DFT results

| compound | space group | system | functional | remark | vacuum work function [eV] | expt. |
|---|---|---|---|---|---|---|
| Heusler HfNi2Al | #225 | (110)-oriented surface, 6.4 Å film | r2SCAN | - | 4.0 | - |
| VWRu | - | (100) film, about 8 Å thick | PBEsol | - | 4.1 | - |
| PtAu3 | - | (110) film, about 8 Å thick ({100} on the underlying cubic axes), with Fe for the outermost Au | LDA | - | 4.4 | - |
| TiGe | - | (001)-cut slab, about 9 Å thick, with Hf for the outermost Ti | optB86b-vdW | - | 3.9 | - |
| MgNbPt2 | P4/mmm | (110) surface, 4.0 Å film | HSE06 | - | 4.3 | - |
| Sn3Se4 | R-3m | sheet, 2 layers | LDA | - | 5.2 | - |
| MnPd4 | #87 | (110)-oriented surface, 12.9 Å film | r2SCAN | not the ground state | 4.7 | - |
| Al | #225 | (001)-oriented surface, 6.0 Å film | rSCAN | doubtful | 4.5 | work function = 4.41 eV (fcc, (001) face) |
| Ba2MgAu6Al | - | (11-20)-cut slab, about 10 Å thick (on the ordered crystal's own axes), with Cu for the outermost Au | PBEsol | - | 3.8 | - |
| Fe4Ni5 | - | (100)-cut slab, about 11 Å thick ({110} on the underlying cubic axes) | HSE06 | doubtful: the run may have ended in a false, metastable or unconverged electronic or spin state | 4.1 | - |
| InAlTe3 | #160 | 2D form, 1 layer | HSE12 | doubtful | 5.6 | - |
| Y2CuAl3 | #156 | (11-20)-oriented surface, 4.4 Å film | BEEF-vdW | - | 3.7 | - |
| Ca2Cu2Ga | #71 | (100)-oriented surface, 8.5 Å film | HSE06 | - | 3.1 | - |
| Ta2WTiC4 | - | (100)-cut slab, about 9 Å thick, with V for the outermost Ti | PBEsol | - | 3.9 | - |
| LaScNi2Sn2 | #164 | (10-10)-oriented surface, 7.6 Å film | r2SCAN+SOC | - | 4.6 | - |
| Sc6Ru5Ge | #71 | (001)-oriented surface, 20.2 Å film | PBEsol | - | 4.1 | - |
| Mo8Cr | #139 | (110)-oriented surface, 13.1 Å film | PBEsol | - | 4.7 | - |
| TaRh3 | - | (0001) film, about 11 Å thick | r2SCAN | - | 4.9 | - |
| Bi2CuO4 | I4/mmm | (100) surface, 5.9 Å film | HISS | doubtful | 4.8 | Bi2CuO4 (P4/ncc): work function = 5.79 eV (film, UPS secondary-electron cutoff) |
| V5Ir | Cmmm | (100) surface, 6.4 Å film | r2SCAN | - | 4.9 | - |
| HfAg | - | (001)-cut slab, about 13 Å thick | LDA | - | 4.3 | - |
| Fe2Pt3 | #43 | (100)-oriented surface, 6.9 Å film | PBEsol | - | 5.3 | - |
| ZrGa2Al | I-4m2 | (100) surface, 3.9 Å film | r2SCAN+SOC | - | 4.2 | - |
| B2 BeCu | - | (110)-oriented surface, 3.8 Å film | r2SCAN+D4 | - | 4.9 | - |